Simulation summary

Sc6WO12 (R-3), -1% uniaxial strain along [1-100]
functional: MACE-MPA-0 (machine-learned potential)
cell volume per atom: 11.7 Å³ per atom
observed: unstrained Sc6WO12 (R-3): volume 11.66 Å³/atom (diffraction)

Ti₂SnPtS₈ (P2/m), under biaxial strain of -1% in the (001) plane
functional: r²SCAN+D3(BJ)
cell volume per atom: 20.0 Å³ per atom

Ba₃Zn₂Pb₂Si₂ (Cm)
functional: BEEF-vdW
cell volume per atom: 31.6 Å³ per atom

Ba₂ZnSeO₆ (Fm3̄m)
functional: DFT-LDA
cell volume per atom: 12.5 Å³ per atom

Hg₃Cd₃SSe₅ (P3m1)
functional: DFT (PBEsol)
cell volume per atom: 28.1 Å³ per atom

V3Mo4 (I4/mmm)
functional: PET-OMAD-S (machine-learned potential)
cell volume per atom: 14.2 Å³ per atom

LaPd₂SbAs (P4/nmm)
functional: r²SCAN+SOC
cell volume per atom: 21.3 Å³ per atom

CsCl-type IrAl
functional: DFT-LDA
cell volume per atom: 13.1 Å³ per atom

Ba2Sc2O5 (Pbam), at 6 GPa
functional: rigid-ion Morse (force field)
cell volume per atom: 14.9 Å³ per atom

Hf₅MoRu₄ (P4/mmm)
functional: vdW-DF-cx
cell volume per atom: 16.9 Å³ per atom

CaRuC (P4/nmm)
functional: PET-OMat-S (machine-learned potential)
cell volume per atom: 19.1 Å³ per atom

Ca₄RhAg₃ (R3̄m)
functional: DFT (PBEsol)
cell volume per atom: 22.7 Å³ per atom

Zr5AlC2 (P-6m2)
functional: DFT (PBEsol)
cell volume per atom: 17.5 Å³ per atom

Ir₃AgCu₂ (P3m1)
functional: MACE-MPA-0 (machine-learned potential)
cell volume per atom: 14.3 Å³ per atom

carbon dioxide (P4₂/mnm), at p = 1 GPa
functional: PBEsol+D3
cell volume per atom: 12.3 Å³ per atom
observed: CO2 (Pa-3) at ambient pressure: volume 14.82 Å³/atom (150 K, diffraction)

CmS₂ (P2₁/m), [001] axis strained uniaxially by +1.6%
functional: PBEsol+D4
cell volume per atom: 19.1 Å³ per atom